Computed values

CuBSSe in Cc
functional: PBE0
calculated band gap: 3.06 eV

Mg₂Zn₄S₅Te in P3
functional: DFT-PBEsol
volume: 21.6 Å³ per atom

CdS (cadmium sulfide) in P4₂/mnm, ε_[110] = -3.6%, uniaxial
functional: r2SCAN+D4
remark: without LO-TO splitting
highest zone-center phonon: 319 cm⁻¹
observed: CdS (F-43m): highest zone-centre phonon = 246 cm⁻¹ (film, 4.1 nm, 100 K, in situ resonant Raman)

SnMn₂S₆ in P3̄m1, constrained to the TiMn₂S₆ lattice
functional: r2SCAN+rVV10
mean distance to the nearest neighbour: 2.392 Å
mean distance from the Sn site to its 6 nearest neighbours: 2.496 Å

SrMg₂Bi₂ in I4/mmm, under biaxial strain of +2% in the (001) plane
functional: SevenNet-l3i5+D3(BJ) (machine-learned potential)
lowest optical phonon at the zone centre (negative if imaginary): 30.57 cm⁻¹

HfAgZnIn in P4mm
functional: DFT-PBEsol
lowest optical phonon at the zone centre (negative if imaginary): 81.09 cm⁻¹

TaNb₃As₄P₄ in P1
functional: DFT-HSE06
volume: 16.9 Å³ per atom

HfCrSi₂C₄ in P3m1
functional: DFT-r2SCAN
magnetic moment: 0.25 μB per atom

SiC (silicon carbide) in P3m1, ε_[112̄0] = -1.5%, uniaxial
functional: Vashishta (force field)
energy relative to the unstrained cell: 2.485 meV/atom
uniaxial stress, positive in tension: -5.156 GPa

NaAg3TiSe4 in P-43m
functional: PET-OMAD-S (machine-learned potential)
formation energy: -0.61 eV per atom

Ga₄N₃Sb in P3m1, constrained to the Ga₄N₃As lattice
functional: DFT-HSE06
calculated band gap: 0.00 eV

zincblende beryllium telluride, ε_[001] = +1.5%, uniaxial
functional: N12-SX
calculated smallest direct gap: 4.388 eV
observed: unstrained BeTe (zinc blende, F-43m): smallest direct gap = 4.1 eV (300 K, optical reflection)